tetragonal Bi1 Ca1 Li1 (I4/mmm), constrained to the CaMgBi lattice
functional: TPSS
DOS near EF (about ±0.2 eV): 0.336 states/eV per atom

hexagonal ordered Ag₂PdGa₀.₅Al₀.₅ (P6̄m2)
functional: r²SCAN-L
DOS near EF (about ±0.2 eV): 0.390 states/eV per atom

tetragonal ordered In₀.₅Ga₀.₅N (I4̄2d), +0.5% (001) biaxial strain
functional: GFN1-xTB (tight binding)
E_strained − E_unstrained: 0.278 meV/atom
mean in-plane normal stress in the tension-positive convention: 0.607 GPa

WV3C4 (Amm2)
functional: PBEsol
ΔEf: 0.21 eV per atom

Cu2AlBS4 (I-4), +0.8% biaxial strain in the (001) plane
functional: SevenNet-0 (machine-learned potential)
E_strained − E_unstrained: 0.699 meV/atom
mean in-plane normal stress in the tension-positive convention: 0.847 GPa

Mg2Zn3S4Se (I-4m2)
functional: PET-MAD-S 1.6 (machine-learned potential)
elastic tensor component C44: 34.60 GPa
VRH Poisson's ratio: 0.320
longitudinal acoustic velocity (polycrystalline average): 5.353 km s⁻¹
transverse acoustic velocity vT in polycrystalline form: 2.757 km s⁻¹
Debye temperature ΘD from the average sound velocity: 331.0 K

tetragonal Au1 Cu1 In4 Sc6 (I4/mmm)
functional: PET-OMat-S (machine-learned potential)
G_Hill: 38.36 GPa
modulus of elasticity (Hill average): 97.83 GPa
maximum phonon frequency at Γ (simulation cell): 229.7 cm⁻¹
energy of mixing ΔE_mix (reference states: Sc₃AuIn₂ and Sc₃CuIn₂, both in space group P4/mmm): 0.381 meV/atom
VRH Poisson's ratio: 0.275
longitudinal acoustic velocity (polycrystalline average): 4.390 km s⁻¹

rhombohedral Mo3 Sn2 V3 (R32)
functional: MACE-MPA-0 (machine-learned potential)
mean atomic volume: 16.0 Å^3/atom

ZrTe2 (R-3m), +2.4% uniaxial strain along [11-20], other dimensions held
functional: r²SCAN+D3(BJ)
DOS near EF (about ±0.2 eV): 0.179 states/eV per atom
Fermi-surface average of vF: 3.926 10⁵ m/s
E_strained − E_unstrained: 4.163 meV/atom
uniaxial stress σ (positive in tension): 1.697 GPa

orthorhombic ordered Ti₀.₅Hf₀.₅B (Amm2)
functional: HSE06
ΔEf: -0.83 eV per atom

orthorhombic Ga1 In4 Sb3 Te3 (Pmm2)
functional: PBEsol
G_Hill: 15.75 GPa
modulus of elasticity (Hill average): 40.27 GPa
maximum phonon frequency at Γ (simulation cell): 210.9 cm⁻¹
energy of mixing ΔE_mix (reference states: Ga₅Sb₃Te₃ and In₅Sb₃Te₃, both in space group Pmm2): -4.199 meV/atom
VRH Poisson's ratio: 0.278
longitudinal acoustic velocity (polycrystalline average): 3.006 km s⁻¹

cubic Nb1 O6 Sc1 Sr2 (Fm3̄m)
functional: optB88-vdW
wavenumber of the lowest-lying optical phonon at the Brillouin zone centre (negative if imaginary): -145.7 cm⁻¹

tetragonal TlInTe₂, at 4.5 GPa
functional: WC
mean atomic volume: 27.7 Å^3/atom
experimental value: TlInTe2 (I4/mcm) at ambient pressure: volume = 32.38 Å³/atom (diffraction)

orthorhombic Co1 Mo2 Rh1 (Pmmm)
functional: PBEsol
transverse acoustic velocity vT in polycrystalline form: 3.523 km s⁻¹
Debye temperature ΘD from the average sound velocity: 492.7 K

monoclinic Au1 Cs1 K1 Sb1 (P2₁/m), at 2 GPa
functional: r²SCAN+D4
wavenumber of the lowest-lying optical phonon at the Brillouin zone centre (negative if imaginary): 40.59 cm⁻¹

tetragonal Ge1 Sc1 Zn2 (P4/mmm)
functional: SCAN+rVV10
mean atomic volume: 15.9 Å^3/atom

trigonal Cu1 Rh2 (P3̄m1)
functional: r2SCAN
DOS near EF (about ±0.2 eV): 1.145 states/eV per atom
Fermi-surface average of vF: 3.935 10⁵ m/s
isotropically averaged Drude plasma energy: 7.084 eV
intraband plasma energy for polarisation parallel to the basal plane: 7.445 eV
Drude ħω_p (c-axis component): 6.300 eV
orientation-averaged ρλ product: 5.774 10⁻¹⁶ Ω m²

La2Pd2Si (Immm)
functional: PBEsol
mean atomic volume: 21.5 Å^3/atom

cubic P1 Pd1 Y1 (F4̄3m)
functional: PBEsol
remark: doubtful
εs: 18.7

orthorhombic Cr1 Rh2 (Cmcm)
functional: r²SCAN+rVV10
DOS near EF (about ±0.2 eV): 0.839 states/eV per atom

rhombohedral Bi1 P1 Se3 (R3m), at 3 GPa
functional: LDA
remark: doubtful: the k-points may have missed a band edge, or a crossing of bands
theoretical Eg: 0.35 eV

orthorhombic Ca2 Ni1 Pd1 Zn1 (Imm2)
functional: PET-MAD-S 1.6 (machine-learned potential)
remark: without LO-TO splitting
highest Γ-point phonon frequency: 211 cm⁻¹

HfIrCuIn (F-43m)
functional: HSE06
mean atomic volume: 16.8 Å^3/atom

YNi2Si2 (I4/mmm)
functional: r2SCAN
DOS near EF (about ±0.2 eV): 0.585 states/eV per atom

SrHg2Ga2 (I4/mmm)
functional: r²SCAN+rVV10
mean atomic volume: 23.6 Å^3/atom

monoclinic ordered PbZn₁.₅Cd₀.₅O₃ (C2)
functional: HSE06
theoretical Eg: 2.48 eV

C40 TaGe2 (P6422)
functional: PET-MAD-S 1.6 (machine-learned potential)
ΔEf: -0.19 eV per atom

trigonal Cs1 K1 Na1 Sb1 (P3̄m1), uniaxial [112̄0] strain of -3%
functional: PBEsol
mean atomic volume: 39.7 Å^3/atom

trigonal Ag1 Sc1 Se2 (P3m1)
functional: HLE17
direction-averaged hole mass mh (harmonic mean): 0.432 mₑ

orthorhombic Hf4 Pd1 Zn1 (Cmmm)
functional: GAM
DOS near EF (about ±0.2 eV): 0.425 states/eV per atom

rhombohedral N2 S6 V1 (R3), +1.5% (0001) biaxial strain
functional: r²SCAN+D3(BJ)
remark: without LO-TO splitting
highest Γ-point phonon frequency: 752 cm⁻¹

LiNbO3-type LiTaO₃, uniaxial [0001] strain of -1.5%
functional: PBEsol
remark: without LO-TO splitting
highest Γ-point phonon frequency: 909 cm⁻¹